DFT results

We ran BEEF-vdW on the (1 1 0) surface of HfTaMn₂ (space group P4/mmm) (d_slab = 4.3 Å) and found that its magnetic moment is 0.7 μB per atom. We ran DFT (PBEsol) on a neutral Ca-on-La antisite in CaLaTi2O6 (space group R32) (40-atom cell) and found that its density of states within about 0.4 eV of the Fermi level is 0.249 states/eV per atom. We ran DFT (PBEsol) on the (010) surface of Mn2Al3Si2 (space group Cm) (4.5 Å film) (remark: doubtful) and found that its largest spin moment on one atom is 2.528 μB. We ran PET-MAD-S 1.6 (machine-learned potential) on pyrite-type ruthenium diselenide and found that its volume is 18 Å³ per atom. In the lab, it shows a volume of 17.42 Å³/atom (diffraction). We ran SCAN+rVV10 on the (112̄0) surface of AlSnS₂ (space group R3̄m) (d_slab = 8.6 Å) and found that its density of states within about 0.2 eV of the Fermi level is 0.225 states/eV per atom. We ran DFT (r2SCAN) on the point defect Zn_Zr⁰ (13-fold site) in Zr₆FeZn (space group C2/m) (32-atom supercell, referenced to the pure elements) and found that its formation energy is 0.3 eV. We ran DFT (r2SCAN) on the point defect Al_Pt in tetragonal platinum(II) sulfide (1/16 substitution) and found that its lattice constant a is 3.485 Å, its lattice constant c is 6.152 Å, its mean distance from the doped site to its 4 nearest neighbours is 2.413 Å and its change in volume per atom is 0.039 %. When the (11-20) surface of CoNiCuAl2 (space group P3m1) (7.8 Å film) is calculated with DFT-LDA, the work function is 4.9 eV.